First-principles data

Cd2Pb2P3Sb in C2, on the lattice of Cd2Sn2P3Sb
functional: TASK
remark: doubtful: the gap is so narrow that the bands may be crossed or inverted
calculated lowest direct bandgap: 0.022 eV

Ti₂Al₃ in P4/m, no. 83
functional: DFT (PBEsol)
remark: without LO-TO splitting
highest Γ-point phonon frequency: 345 cm^-1

ZnCd2HgSe4 in Cm
functional: r2SCAN meta-GGA
average electron effective mass: 0.07 mₑ

Ba₂LaSbO₆ in Fm3̄m, no. 225, lattice fixed to that of Ba₂HoSbO₆
functional: HSE06 hybrid DFT
calculated lowest direct bandgap: 6.089 eV

PbSn2Te3 in Immm
functional: DFT-LDA
remark: doubtful: the gap is so narrow that the bands may be crossed or inverted
calculated lowest direct bandgap: 0.032 eV

KTlI₂ in R3m, no. 160, lattice fixed to that of RbTlI₂
functional: r2SCAN meta-GGA
average nearest-neighbor distance ⟨dNN⟩: 3.603 Å
mean distance d_avg of the 6 nearest atoms from the K site: 3.648 Å

Cd₃Zn₃SeTe₅ in P3m1, no. 156, at a pressure of 2 GPa
functional: HSE06 hybrid DFT
calculated lowest direct bandgap: 1.201 eV

AgCu₂PTe₄ in I4̄2m, no. 121
functional: r2SCAN meta-GGA
density ρ: 5.957 g cm⁻³
average nearest-neighbor distance ⟨dNN⟩: 2.573 Å
cell parameter a: 6.143 Å
length of lattice vector c: 11.47 Å
mean distance d_avg of the 4 nearest atoms from the P site: 2.540 Å

stannic selenide (SnSe₂) in I4̄2d, no. 122, ε_[110] = -1.5%, uniaxial
functional: GLLB-SC
calculated bandgap: 2.66 eV
experimental value: unstrained SnSe2 (phase not stated): band gap 1.0 eV (single crystal, indirect)

monoclinic zirconium(IV) molybdate in C2/c, no. 15, ε_[001] = -2.25%, uniaxial
functional: r2SCAN meta-GGA
cell parameter a: 11.47 Å
unit-cell edge length b: 7.934 Å
length of lattice vector c: 7.312 Å
density ρ: 4.803 g cm⁻³
average nearest-neighbor distance ⟨dNN⟩: 1.829 Å
shortest Zr nearest-neighbour distance: 2.142 Å
experimental value: ZrMo2O8 (C2/c): a = 11.433, b = 7.935, c = 7.46 Å (single crystal, single-crystal diffraction, on the paper's own axes); unstrained ZrMo2O8 (monoclinic, C2/c): density 4.771 g/cm³ (powder, X-ray density, X-ray diffraction)

LaPdAs in I4₁md, no. 109
functional: r2SCAN meta-GGA
mean atomic volume: 22.8 Å^3/atom

normal spinel magnesium aluminium oxide, ε_[111] = +2.4%, uniaxial
functional: MACE-MPA-0 (machine-learned potential)
mean atomic volume: 9.8 Å^3/atom
experimental value: unstrained MgAl2O4 (Fd-3m): volume 9.42 Å³/atom (diffraction)

MgZrAuZn in F4̄3m, no. 216, lattice fixed to that of MgZrAuAg
functional: PBEsol+SOC
remark: without LO-TO splitting
highest Γ-point phonon frequency: 235 cm^-1

RbK2TlBr4 in P2/m
functional: DFT (PBEsol)
remark: without LO-TO splitting
highest Γ-point phonon frequency: 128 cm^-1

Cd3As2O8 in P-1
functional: DFT-LDA
remark: doubtful: it includes the strain energy of another functional's geometry
heat of formation: -1.31 eV atom⁻¹
experimental value: Cd3As2O8 (phase not stated): formation enthalpy -1934.3 kJ/mol (298.15 K)

ZrNbAlC in P6̄m2, no. 187
functional: TPSS
mean atomic volume: 15.8 Å^3/atom